At the r2SCAN+D3(BJ) level, a neutral H interstitial in AgCN4H4 in P-1 (40-atom cell) shows a net magnetic moment of the simulation cell (spin only) of 1 Bohr magnetons.

At the r2SCAN+rVV10 level, MnSbTe in P3m1, No. 156 shows a lowest zone-center optical phonon frequency (negative if imaginary) of 94.80 cm⁻¹.

According to HSE06, a neutral aluminum-on-scandium antisite (Al_Sc) in Al₆TiSc in P4/mmm, No. 123 (32-atom supercell) has an average DOS within approximately ±0.4 eV of the Fermi level of 0.341 states/eV per atom.

According to PBEsol, the (100) face of CoSc₅ in C2/m, No. 12 (film 15.2 angstroms in thickness) has a work function φ of 3.22 eV.

At the rVV10 level, a sheet of InTaOBr4 in C2 (1 layer) (remark: doubtful) shows a hole effective mass (harmonic mean over directions) of 0.466 m_e.

According to PBEsol, Co₂Gd₂BC₃ in P1, No. 1 has an enthalpy of formation of -0.40 eV/atom.

According to HSE12s, a lithium substitutional on copper (Li_Cu) (site 1 of 4) in ζ-Sn₃Cu₁₀ in P6₃/m, No. 176 (substitution level 1/20) has an average DOS within approximately ±0.4 eV of the Fermi level of 0.170 states/eV per atom.

According to LDA, Pb₂Mg₂TeSSe₂ in P1̄, No. 2 (remark: doubtful: it includes the strain energy of another functional's geometry) has an enthalpy of formation of -0.84 eV/atom.

At the PBEsol level, Y3MoC3 in Cmcm shows an average DOS within approximately ±0.4 eV of the Fermi level of 0.427 states/eV per atom.

At the r2SCAN level, a bismuth substitutional on lithium (Bi_Li) in alpha-lithia (substitution level 1/32) (remark: doubtful) shows a calculated widest gap in the density of states around EF of 1.750 eV. As measured, undoped Li2O (Fm-3m) has a band gap of 8.0 eV.

At the r2SCAN+rVV10 level, a sheet of Ni₂PTe₂ in P6₃/mmc, No. 194 (1 ML) shows an energy of cleavage of 0.38 J m⁻².

At the HSE06 level, the (110) surface of Sc5Ag4Zn in P4/mmm (7.2 Å film) (remark: doubtful: it includes the strain energy of another functional's geometry) shows a surface energy γ of 1.30 J m⁻².

According to PBEsol, In₄AgCu₃Hf₄Mg₄ in P4̄3m, No. 215 has an enthalpy of formation of -0.06 eV/atom.

According to r2SCAN, a lead substitutional on aluminum (Pb_Al) (next to 6 Al, 2 Cu and 6 Ni) in Al₆Cu₂Ni₃Co in Amm2, No. 38 (substitution level 1/12) has an average DOS within approximately ±0.4 eV of the Fermi level of 0.356 states/eV per atom.

According to LAK, a neutral molybdenum-on-rhodium antisite (Mo_Rh) in RhMoZr₂ in Fm3̄m, No. 225 (32-atom simulation cell, with respect to the elemental phases) (remark: doubtful: it includes the strain energy of another functional's geometry) has a defect formation enthalpy ΔHf of 2.58 eV.

According to HLE16, the (112̄0) face of ordered Cd₀.₂₅Zn₀.₇₅Te in R3m, No. 160 (film 4.4 angstroms in thickness) has a CBM depth below vacuum of 3.82 eV.